| Crystal | Space group | System | Method | Remark | Result | measured |
|---|---|---|---|---|---|---|
| KNaSO4 | P-3m1, no. 164 | - | PET-MAD corrected by r2SCAN, by classical dynamics | an upper limit | log10 of Na's tracer diffusion coefficient (or its upper limit) at 600 K with 2% of its sites empty, in dynamics under a potential corrected by DFT -7.15 cm²/s; log ionic conductivity of Na (or its upper limit) at 600 K with 2% of its sites empty -2.69 log₁₀ of S/cm | - |
| GdAlO3 perovskite | Pnma | - | r²SCAN | - | net moment 0.00 μB/atom | - |
| CaPbO3 (calcium metaplumbate) | Pnma, no. 62 | - | r²SCAN | - | energy of formation -1.95 eV/atom | - |
| Br\|Si3\|H at −2.6% strain with 12×10¹² electrons per cm² | - | - | Our DFT code (LDA, charged gate) | - | Stark shift of the gap 28 meV; capacitance-equivalent thickness 1.42 nm | - |
| Al2O3: α-Al2O3 with 1 O and 4 H added, in charge state +2, structure 4843d8 | - | - | r²SCAN | - | energy from the start -2.55 eV | - |
| K2ZnS2 | Ibam, no. 72 | - | r²SCAN | - | energy of formation -1.27 eV/atom | - |
| TiTc4OsN2 | P-6m2 | - | r²SCAN | - | volume 11.9 Å³/atom | - |
| Si: the Si(001) surface with 2 Ge, 1 Sb and 1 Si added, structure b948b3 | - | - | Our DFT code (PBEsol) | - | energy from the start -1.63 eV | - |
| CdGaAlTe4 | I-4 | - | r2SCAN+rVV10 | - | net moment 0.00 μB/atom | - |
| K2Ta3Se6 | P-62m, no. 189 | (0001)-oriented surface, another cut | PBE | - | surface energy 0.57 J/m2 | - |
| arsenic defect in Al22Ga14N36 | - | - | HSE06 with charge correction, and PBE+U band edges corrected to HSE06 | - | level above the valence edge 0.9409 eV | - |
| CaPtZnSi2 | I4mm | (100) surface | r²SCAN | - | surface energy 1.02 J/m2 | - |
| OII-hafnium(IV) oxide | - | - | r²SCAN | - | volume 9.9 Å³/atom | HfO2 (P21/c): volume 11.53 Å³/atom (diffraction) |
| Mg3Pd5 | Pbam, no. 55 | (010)-oriented surface | r²SCAN | - | surface energy 1.50 J/m2 | - |
| Te–In in Si (thickness 2 µm, doping 1.2E15 cm-3) | - | - | VASP (PBE, full mesh) | - | first level above the valence edge 0.867 eV; last level's depth under the conduction edge 0.287 eV; log10 of the dark current -20.3 A/cm² | - |
| MgIn2O2Cl4 | C2/m, no. 12 | - | vdW-DF-cx | - | density 3.91 g/cm³; energy above competing phases 4 meV/atom | - |
| YCo3B2 | P6/mmm, no. 191 | (11-20)-oriented surface | r²SCAN | - | surface energy 2.83 J/m2 | - |
| ZrO2: monoclinic ZrO2 with 2 O, 1 Si and 1 H added, and 1 Zr removed, in charge state −1, structure e72acb | - | - | Our DFT code (PBEsol) | - | energy from the start -0.88 eV | - |
| Cu2ScInO4 | P2/m, no. 10 | - | r²SCAN | - | net moment 0.00 μB/atom | - |
| beryllium-doped GaAs with a dopant concentration of 10^17.85 cm⁻³, grown at 900 °C and anion share 0 | - | - | VASP (PBEsol with hybrid band edges) | - | log10 of the holes per cm³ 17.80; acceptor level 0.0202 eV; log10 of the compensating charge per cm³ 13.86; supersaturation -0.769 eV | - |
| CaHfO3 (calcium hafnium oxide) | Cmcm, no. 63 | H interstitial (H_i) | r²SCAN | - | binding energy of one added H atom -2.04 eV; volume that one added H atom takes up 2.7 Å³; change of the cell's net moment with one H atom added 0.00 μB | - |
| SrMg3SnSbF | P4/nmm, no. 129 | - | r²SCAN | - | density 4.07 g/cm³; energy above competing phases 30 meV/atom; cohesive energy 3.27 eV/atom | - |
| ZrPdAu | Fdd2, no. 43 | - | r2SCAN+rVV10 | - | net moment 0.00 μB/atom | - |
| CsBO2 (caesium metaborate) | Cmc2_1, no. 36 | - | r2SCAN+rVV10 | - | volume 17.9 Å³/atom | CsBO2 (R-3c): volume 18.71 Å³/atom (diffraction) |
| CrVO5 | P4/n, no. 85 | - | r2SCAN+U | - | density 3.45 g/cm³ | - |
| NdNiGe | Pnma | - | r²SCAN | - | density 8.01 g/cm³; states at Fermi level 0.844 per eV per atom | - |
| YPd2Si | Pnma | - | r²SCAN | - | volume 17.5 Å³/atom | - |
| ordered RaTe0.5Se0.5 | R-3m, no. 166 | - | PBE0 | - | band gap by PBE0 3.30 eV | - |
| Mg2ZnI6 | P-31m | - | r²SCAN | - | electronic permittivity by r2SCAN 4.35 | - |
| RbBiF6 (rubidium hexafluorobismuthate) | R-3, no. 148 | - | DD-r2SCANH with spin-orbit coupling | - | excess of the least direct gap over the band gap by DD-r2SCANH 0.18 eV | - |
| monoclinic scandium oxide fluoride | P2_1/c, no. 14 | (100)-oriented surface | r²SCAN | - | surface energy 0.86 J/m2 | - |
| ordered SnTe0.25Se0.75 | Pm, no. 6 | - | vdW-DF-cx | - | energy of formation -0.39 eV/atom | - |